Experimentally, EuIn2As2 (P63/mmc) has a saturation moment per atom of 1.38 μB (single crystal, in a saturating field, 2 K, magnetization isotherm). EuIn2As2 (P63/mmc, No. 194) was studied in r²SCAN0 (remark: in its own antiferromagnetic order), where its net moment equals 0.00 μB/atom.
IrSi3 (P63mc, No. 186) was studied in B3LYP, where its net moment equals 0.00 μB/atom.
Within rVV10, rock-salt EuTe (Fm-3m) is found to have a net moment of 3.50 μB/atom.
perovskite KCoF3 was studied in optB86b-vdW (remark: in its own antiferromagnetic order), where its net moment equals 0.00 μB/atom.
In the lab, Er (P63/mmc) shows a saturation moment per atom of 9.1 μB (low-temperature saturation magnetization). Er (P63/mmc, No. 194) was studied in r²SCAN0 (remark: 4f moments left out), where its net moment equals 0.73 μB/atom.
Within PBE+U, K3Cr2P3S12 (P21/c, No. 14) (remark: it relaxed far from the starting structure) is found to have a net moment of 0.30 μB/atom.
Within hybrid DFT (HSE06), WCl4 (C2/m, No. 12) is found to have a net moment of 0.00 μB/atom.
Within optB86b-vdW, Ba2GdInSe5 (Cmc21, No. 36) (remark: in its own antiferromagnetic order) is found to have a net moment of 0.00 μB/atom.
CuFeSe2 (P-42m, No. 111) was studied in DFT-PBEsol (remark: in its own antiferromagnetic order), where its net moment equals 0.00 μB/atom.
When Co2B (I4/mcm) is measured, the saturation moment per atom is 0.5222 μB (single crystal, easy-axis spontaneous magnetization from Arrott-Belov plots). Within DFT (LDA), Co2B (I4/mcm) is found to have a net moment of 0.51 μB/atom.
Within HSE06+D3, 1T-NiTe2 (remark: D3 may have made this false) is found to have a net moment of 0.14 μB/atom.
When EuS (Fm-3m) is measured, the saturation moment per atom is 3.44 μB (rock-salt). Within DFT-PBE, rock-salt EuS is found to have a net moment of 3.48 μB/atom.
TiMn2 (P63/mmc, No. 194) was studied in DFT (LDA), where its net moment equals 0.00 μB/atom.
In the lab, FePd3 (Pm-3m) shows a saturation moment per atom of 1.09 μB (experimental moment per formula unit). L12 FePd3 was studied in AM05, where its net moment equals 1.07 μB/atom.
Cr2AlC MAX phase was studied in PBE+D3 (remark: in its own antiferromagnetic order), where its net moment equals 0.00 μB/atom.
Within revTPSS, Sr (Fm-3m) is found to have a net moment of 0.00 μB/atom.